We ran PBE+D3(BJ) on MoW3Se8 (P-6m2) ((0001) in-plane biaxial strain of +0.5%) and found that its volume is 20.0 Å³ per atom.
When Na4SrSe2F2 (P4/mmm) is calculated with PET-MAD-S 1.6+D3(BJ) (machine-learned potential), the volume is 26.1 Å³ per atom.
We ran GGA-PBEsol on SnZnMn6C2 (P4/mmm) (+1.2% axial strain in the [100] direction) and found that its volume is 11.2 Å³ per atom.
When Ni2NBr (P3m1) (at a pressure of 15 GPa) is calculated with revPBE, the volume is 13.2 Å³ per atom.
When GeSi2 (I-4m2) is calculated with GGA-PBE, the volume is 21.5 Å³ per atom.
When CuCs2F6 (Fm-3m) (-2% axial strain in the [111] direction) is calculated with MACE-MPA-0 (machine-learned potential), the volume is 22.9 Å³ per atom. Measurements on unstrained CuCs2F6 (Fm-3m) find a volume of 19.41 Å³/atom (diffraction).
We ran GGA-PBEsol on Sn2CdO3 (P21/m) and found that its volume is 17.5 Å³ per atom.
We ran rev-vdW-DF2 on Sn2Ge3Si3 (P3m1) and found that its volume is 25.1 Å³ per atom.